First-principles data

SiSe2 (space group P3_121, no. 152), under biaxial strain of -0.5% in the (0001) plane; DFT (PBEsol) (remark: without LO-TO splitting); highest Γ-point phonon frequency: 431 cm-1 [lab value: unstrained SiSe2 (bulk chain structure of edge-sharing tetrahedra, Ibam): highest zone-centre phonon 515 cm⁻¹ (Raman)]
BaPbTi2O6 (space group P4mm, no. 99); DFT (PBEsol) (remark: without LO-TO splitting); highest Γ-point phonon frequency: 748 cm-1